zinc-blende SiGe (F-43m) by r²SCAN -> longitudinal speed of sound in a polycrystal 6.552 km/s, transverse speed of sound in a polycrystal 4.021 km/s, elastic Debye temperature 476.5 K
CdTe (Fm-3m), on the lattice of MnTe by MACE-MPA-0 (machine-learned potential) -> longitudinal speed of sound in a polycrystal 4.171 km/s, transverse speed of sound in a polycrystal 1.844 km/s, elastic Debye temperature 214.1 K [observed: unstrained CdTe (cubic, F-43m): Debye temperature = 160 K; unstrained CdTe (zincblende, F-43m): longitudinal speed of sound = 3.35 km/s, transverse speed of sound = 1.7 km/s (300 K)]
Mn3Ga (Pm-3n) by PET-OMat-S (machine-learned potential) -> longitudinal speed of sound in a polycrystal 6.131 km/s, transverse speed of sound in a polycrystal 3.518 km/s, elastic Debye temperature 513.6 K
B2 RhAl (Pm-3m) by r²SCAN -> longitudinal speed of sound in a polycrystal 6.601 km/s, transverse speed of sound in a polycrystal 3.600 km/s, elastic Debye temperature 505.9 K
La3Sn (Pm-3m) by PET-OMAD-S (machine-learned potential) -> longitudinal speed of sound in a polycrystal 3.181 km/s, transverse speed of sound in a polycrystal 1.676 km/s, elastic Debye temperature 179.2 K
hcp Ir by r²SCAN -> longitudinal speed of sound in a polycrystal 5.115 km/s, transverse speed of sound in a polycrystal 2.634 km/s, elastic Debye temperature 361.3 K [observed: Ir (Fm-3m): Debye temperature = 420 K (calorimetric, fit of specific heat); Ir (cubic, Fm-3m): longitudinal speed of sound = 5.416 km/s (0 K); Ir (fcc, Fm-3m): transverse speed of sound = 3050 m/s]
ordered LaSb0.25As0.75 (Pm-3m) by AM05 (remark: doubtful) -> longitudinal speed of sound in a polycrystal 3.966 km/s, transverse speed of sound in a polycrystal 2.084 km/s, elastic Debye temperature 223.1 K
Mg3Sb (Pm-3m) by PET-OMAD-S (machine-learned potential) -> longitudinal speed of sound in a polycrystal 4.042 km/s, transverse speed of sound in a polycrystal 1.655 km/s, elastic Debye temperature 197.8 K
SrBi3 (Pm-3m) by PET-MAD-S 1.6 (machine-learned potential) -> longitudinal speed of sound in a polycrystal 2.510 km/s, transverse speed of sound in a polycrystal 1.010 km/s, elastic Debye temperature 107.1 K
cubic perovskite AgMgF3, on the lattice of NaMgF3 by SevenNet-l3i5 (machine-learned potential) -> longitudinal speed of sound in a polycrystal 5.203 km/s, transverse speed of sound in a polycrystal 2.753 km/s, elastic Debye temperature 396.3 K
fluorite-type LaH2 (Fm-3m) by PET-MAD-S 1.6 (machine-learned potential) -> longitudinal speed of sound in a polycrystal 4.372 km/s, transverse speed of sound in a polycrystal 2.657 km/s, elastic Debye temperature 352.6 K [observed: Debye temperature = 243 K]
auricupride (AuCu3) by EAM (force field) -> longitudinal speed of sound in a polycrystal 3.351 km/s, transverse speed of sound in a polycrystal 1.413 km/s, elastic Debye temperature 201.3 K [observed: Debye temperature = 284 K]
NbGe3 (Pm-3n) by PET-OMat-S (machine-learned potential) -> longitudinal speed of sound in a polycrystal 4.690 km/s, transverse speed of sound in a polycrystal 2.272 km/s, elastic Debye temperature 294.3 K
KBi2 (Fd-3m) by PET-OMat-S (machine-learned potential) -> longitudinal speed of sound in a polycrystal 2.586 km/s, transverse speed of sound in a polycrystal 1.312 km/s, elastic Debye temperature 131.6 K [observed: Debye temperature = 123.4 K (single crystal, calorimetric, low-temperature specific heat)]
Rb2WCl6 (Fm-3m), on the lattice of Rb2WBr6 by PET-OMat-S (machine-learned potential) -> longitudinal speed of sound in a polycrystal 1.497 km/s, transverse speed of sound in a polycrystal 0.788 km/s, elastic Debye temperature 80.10 K
HfMoCo4 (F-43m) by SevenNet-l3i5 (machine-learned potential) -> longitudinal speed of sound in a polycrystal 5.471 km/s, transverse speed of sound in a polycrystal 2.591 km/s, elastic Debye temperature 370.9 K
GeSe (P6_3/mmc) by LDA -> longitudinal speed of sound in a polycrystal 4.321 km/s, transverse speed of sound in a polycrystal 2.377 km/s, elastic Debye temperature 283.8 K
LiH (Fm-3m) by PET-OMAD-S (machine-learned potential) -> longitudinal speed of sound in a polycrystal 10.18 km/s, transverse speed of sound in a polycrystal 6.668 km/s, elastic Debye temperature 1097 K [observed: longitudinal speed of sound = 10.15 km/s (polycrystal, 298 K, 7Li isotope, Voigt average of single-crystal constants, ultrasound), transverse speed of sound = 6.7 km/s (polycrystal, 298 K, 7Li isotope, shock waves), Debye temperature = 1083 K (300 K, from elastic constants, from ultrasonic elastic constants)]
rock salt CdO by r²SCAN -> longitudinal speed of sound in a polycrystal 5.208 km/s, transverse speed of sound in a polycrystal 2.541 km/s, elastic Debye temperature 359.7 K [observed: Debye temperature = 450 K]
cubic perovskite NaSbO3 by MACE-MPA-0 (machine-learned potential) -> longitudinal speed of sound in a polycrystal 7.405 km/s, transverse speed of sound in a polycrystal 4.405 km/s, elastic Debye temperature 626.2 K
CoZnCr4O8 (F-43m) by PET-OMat-S (machine-learned potential) -> longitudinal speed of sound in a polycrystal 7.463 km/s, transverse speed of sound in a polycrystal 4.026 km/s, elastic Debye temperature 603.4 K
TiN by PET-OMAD-S (machine-learned potential) -> longitudinal speed of sound in a polycrystal 9.565 km/s, transverse speed of sound in a polycrystal 5.488 km/s, elastic Debye temperature 863.6 K [observed: longitudinal speed of sound = 9.4 km/s (Brillouin scattering), transverse speed of sound = 5.72 km/s (Brillouin scattering), Debye temperature = 636 K (B1, calorimetric, computed per mole of metal atoms only, low-temperature specific heat)]
ordered Na0.5Li0.5TaO3 (Fm-3m), at 2.5 GPa by PET-OMat-S (machine-learned potential) -> longitudinal speed of sound in a polycrystal 7.314 km/s, transverse speed of sound in a polycrystal 4.064 km/s, elastic Debye temperature 582.9 K
rock salt SnS (Fm-3m) by optB88-vdW -> longitudinal speed of sound in a polycrystal 4.385 km/s, transverse speed of sound in a polycrystal 2.517 km/s, elastic Debye temperature 281.1 K [observed: SnS (Pnma): longitudinal speed of sound = 3715 m/s (ultrasonic pulse echo), transverse speed of sound = 1701 m/s (ultrasonic pulse echo); SnS (orthorhombic layer, Pnma): Debye temperature = 300 K (calorimetric, three-dimensional Debye fit over narrow temperature range)]